Simulation summary

Within r2SCAN+rVV10, Te2S (Fdd2) is found to have a net magnetic moment μ of 0.00 μB/atom.
SrSc2IrO6 (Pmc21) was studied in DFT-r2SCAN, where its largest local moment equals 0.28 μ_B, its spontaneous magnetization equals 0.00 T and its abs(P(E_F)) equals 21 %.
When SrCoO3 (Pm-3m) is measured, the ordered moment is 2.5 μB (cubic perovskite, single crystal, for Co, high-pressure synthesis) and the saturation moment per atom is 0.5 μB (cubic perovskite). cubic perovskite strontium cobaltate (Pm-3m) was studied in DFT-r2SCAN, where its largest local moment equals 2.17 μ_B, its spontaneous magnetization equals 0.60 T, its abs(P(E_F)) equals 64 % and its magnetic energy difference ΔE = E_other − E_FM (lowest-energy other order) equals 37 meV per magnetic atom.
IrV2O6 (P42/mnm) (double counting: fixed, bands: r2scan, kelvin: 600) was studied in r2SCAN+DMFT at 600 K with a fixed double counting, where its share of the density of states projected onto magnetic ions at the poorer gap edge in dynamical mean-field theory (0 if there is no gap or a wide band sets it) equals 0.00 %.
Within r2SCAN+U, AgFe4F14 (P21/c) is found to have an elastic shear modulus of 14 GPa and a Young's modulus (Y) of 40 GPa.
Within optB86b-vdW, TiGeSb2S6 (P6322) is found to have a ρ_calc of 3.87 g/cc and a formation energy with respect to competing phases of 154 meV per atom.
Within r2SCAN+DMFT at 600 K with a fixed double counting, paramagnetic, Fe2Rh3Si (P4/nmm) is found to have a DMFT gap in the paramagnetic phase of 0.0 eV, a highest DMFT-calculated instantaneous local moment along the quantization axis of 2.96 μ_B and a largest long-lived local moment along one axis in paramagnetic DMFT of 2.78 μ_B.
CoThCl6 (P2/c) was studied in r2SCAN+U+rVV10, where its atomic volume equals 24.6 Å³/atom.
Within r2SCAN+rVV10, BeGeW2Te6 (Cmmm) is found to have an atomic volume of 26.5 Å³/atom.
BaMn2Sb2 (I4/mmm) was studied in r2SCAN+rVV10, where its ρ_calc equals 5.89 g/cc, its formation energy with respect to competing phases equals -83 meV per atom and its atomisation energy per atom equals 3.68 eV/atom.
Within DFT-r2SCAN, ScGa3O3 (C2/m) is found to have an atomic volume of 14.2 Å³/atom.
Within DFT-r2SCAN, Pt8ReO4(PO4)(SO4)6 (P2) is found to have an elastic shear modulus of 15 GPa and a Young's modulus (Y) of 38 GPa.